First-principles data

iridarsenite (IrAs2) in P21/c / r²SCAN / E_form: -0.56 eV/atom
hexagonal lutecium in P6_3/mmc, hexagonal / vdW-DF-cx / site-resolved spin magnetic moment of Lu: 0.00 Bohr magnetons
cobalt triantimonide skutterudite / r2SCAN0 / stiffness matrix element C33: 215 GPa / stiffness matrix element C44: 64.7 GPa / stiffness matrix element C66: 64.7 GPa
monoclinic Pt5Se4 in P2_1/c, monoclinic / vdW-DF-cx / unit-cell edge length a: 6.583 Å / cell parameter along the b axis: 4.644 Å / c lattice constant: 11.163 Å / β: 101.25 degrees [observed: a = 6.584, b = 4.602, c = 11.1 Å (single crystal, X-ray diffraction, on the paper's own axes)]